Calculated properties

With r2SCAN+rVV10, we obtain for chalcopyrite CdGeAs2 a thermal expansion at 300 K (a) of 8.6 ppm/K, a thermal expansion at 300 K (b) of 8.6 ppm/K and a thermal expansion at 300 K (c) of 1.1 ppm/K. Calculations on trigonal Sr2BaO3 (P-3m1, no. 164) with r²SCAN yield a thermal expansion at 300 K (a) of 13.4 ppm/K, a thermal expansion at 300 K (b) of 13.4 ppm/K and a thermal expansion at 300 K (c) of 13.5 ppm/K. Calculations on BaAgAs (P63/mmc) with r2SCAN+rVV10 yield a thermal expansion at 300 K (a) of 13.7 ppm/K, a thermal expansion at 300 K (b) of 13.7 ppm/K and a thermal expansion at 300 K (c) of 15.9 ppm/K. Calculations on orthorhombic PtScSi (Pnma, no. 62) with r²SCAN yield a thermal expansion at 300 K (a) of 10.5 ppm/K, a thermal expansion at 300 K (b) of 8.9 ppm/K and a thermal expansion at 300 K (c) of 6.9 ppm/K. With r²SCAN, we obtain for rhombohedral WY6O12 (R-3, no. 148) a thermal expansion at 300 K (a) of 8.8 ppm/K, a thermal expansion at 300 K (b) of 8.8 ppm/K and a thermal expansion at 300 K (c) of 6.8 ppm/K. In the lab, Mg2Si (CaF2 type, Fm-3m) shows a linear thermal expansion coefficient of 14.8 10⁻⁶/K. Calculations on Mg2Si (Pnma) with r²SCAN yield a thermal expansion at 300 K (a) of 24.0 ppm/K, a thermal expansion at 300 K (b) of 16.8 ppm/K and a thermal expansion at 300 K (c) of 15.1 ppm/K. With r²SCAN, we obtain for α-AgGaO2 (R-3m) a thermal expansion at 300 K (a) of 10.0 ppm/K, a thermal expansion at 300 K (b) of 10.0 ppm/K and a thermal expansion at 300 K (c) of 4.1 ppm/K. With r²SCAN, we obtain for orthorhombic Cu3Ni (Cmmm, no. 65) a thermal expansion at 300 K (a) of 12.9 ppm/K, a thermal expansion at 300 K (b) of 14.1 ppm/K and a thermal expansion at 300 K (c) of 13.1 ppm/K. Calculations on hexagonal InRhLa (P-62m, no. 189) with r²SCAN yield a thermal expansion at 300 K (a) of 16.0 ppm/K, a thermal expansion at 300 K (b) of 16.0 ppm/K and a thermal expansion at 300 K (c) of 10.6 ppm/K. As measured, Ta4AlC3 (P63/mmc) has a linear thermal expansion coefficient of 8.2 10⁻⁶/K (413 MAX phase, polycrystal, dilatometry). With r²SCAN, we obtain for Ta4AlC3 (P63/mmc) a thermal expansion at 300 K (a) of 5.1 ppm/K, a thermal expansion at 300 K (b) of 5.1 ppm/K and a thermal expansion at 300 K (c) of 6.5 ppm/K. With r²SCAN, we obtain for orthorhombic MoGe2 a thermal expansion at 300 K (a) of 8.1 ppm/K, a thermal expansion at 300 K (b) of 6.4 ppm/K and a thermal expansion at 300 K (c) of 8.9 ppm/K. With r²SCAN, we obtain for rhombohedral Ca3SiO5 a thermal expansion at 300 K (a) of 8.0 ppm/K, a thermal expansion at 300 K (b) of 8.0 ppm/K and a thermal expansion at 300 K (c) of 10.6 ppm/K. Experiment gives Y2SrO4 (Pnma) a linear thermal expansion coefficient of 10.9 10⁻⁶/K (300 to 1273 K, high-temperature powder XRD) and a linear thermal expansion coefficient of 10.7 10⁻⁶/K (polycrystal, 99% dense, 300 to 1773 K, dilatometry). Calculations on CaFe2O4-type Y2SrO4 with r²SCAN yield a thermal expansion at 300 K (a) of 14.9 ppm/K, a thermal expansion at 300 K (b) of 8.3 ppm/K and a thermal expansion at 300 K (c) of 7.7 ppm/K. In the lab, Si3N4 (P63/m) shows a linear thermal expansion coefficient of 3.23 10⁻⁶/K (β, in the basal plane, 273 to 1273 K) and a linear thermal expansion coefficient of 3.37 10⁻⁶/K (β, hexagonal, along c). With r²SCAN, we obtain for beta-Si3N4 (P63/m, no. 176) a thermal expansion at 300 K (a) of 1.0 ppm/K, a thermal expansion at 300 K (b) of 1.0 ppm/K and a thermal expansion at 300 K (c) of 1.4 ppm/K. Calculations on orthorhombic ZnY2BaO5 (Pnma, no. 62) with r²SCAN yield a thermal expansion at 300 K (a) of 12.9 ppm/K, a thermal expansion at 300 K (b) of 11.1 ppm/K and a thermal expansion at 300 K (c) of 9.3 ppm/K. Calculations on tetragonal PdY2BaO5 (P4/mbm, no. 127) with r²SCAN yield a thermal expansion at 300 K (a) of 14.7 ppm/K, a thermal expansion at 300 K (b) of 14.7 ppm/K and a thermal expansion at 300 K (c) of 6.5 ppm/K.